Al2SnSe (I-42d)
functional: HSE06
volume per atom: 26.9 Å³ per atom

AlGa<sub>4</sub>BAs<sub>6</sub> (P3m1)
functional: PET-OMat-S (machine-learned potential)
volume per atom: 22.1 Å³ per atom

InScTe<sub>2</sub> (P-3m1)
functional: SCAN
volume per atom: 31.5 Å³ per atom

AsPTe<sub>3</sub> (C2/m)
functional: BEEF-vdW
volume per atom: 28.8 Å³ per atom

anticotunnite Mg<sub>2</sub>Si
functional: PBEsol
volume per atom: 19.4 Å³ per atom
measured: Mg2Si (Fm-3m): volume 21.22 Å³/atom (diffraction)

NiIr<sub>8</sub> (I4/mmm), uniaxial strain ε = -1.5% along [100]
functional: GFN1-xTB (tight binding)
volume per atom: 15.0 Å³ per atom

Al<sub>5</sub>In<sub>2</sub>As<sub>6</sub>Sb (R3m)
functional: r2SCAN
volume per atom: 25.2 Å³ per atom

Al<sub>4</sub>In<sub>2</sub>P<sub>5</sub>Sb (P3m1), under biaxial strain of +1% in the (10-10) plane
functional: r2SCAN
volume per atom: 23.9 Å³ per atom

Mg<sub>3</sub>CdS<sub>3</sub>Se (Amm2)
functional: r2SCAN
volume per atom: 24.1 Å³ per atom

Ni<sub>2</sub>PtTiSi<sub>4</sub> (Pm)
functional: PBEsol
volume per atom: 13.5 Å³ per atom

IrLa<sub>2</sub>Ba (R-3m)
functional: HSE06
volume per atom: 41.9 Å³ per atom

PbMg<sub>3</sub>SrN<sub>4</sub> (P1), Cm ordering, 46% unlike pairs
functional: r2SCAN
volume per atom: 14.6 Å³ per atom

In<sub>2</sub>V<sub>2</sub>C (P6<sub>3</sub>/mmc)
functional: PBEsol
volume per atom: 15.2 Å³ per atom

AuCs (Pm-3m), at a pressure of 8 GPa
functional: rSCAN
volume per atom: 29.7 Å³ per atom
measured: AuCs (Pm-3m) at ambient pressure: volume 38.71 Å³/atom (diffraction)

VCd12 (Im-3)
functional: PET-OMat-S (machine-learned potential)
volume per atom: 22.7 Å³ per atom

YMn3Ga9 (C2/m), -1.5% uniaxial strain along [001]
functional: r2SCAN
remark: doubtful
volume per atom: 16.0 Å³ per atom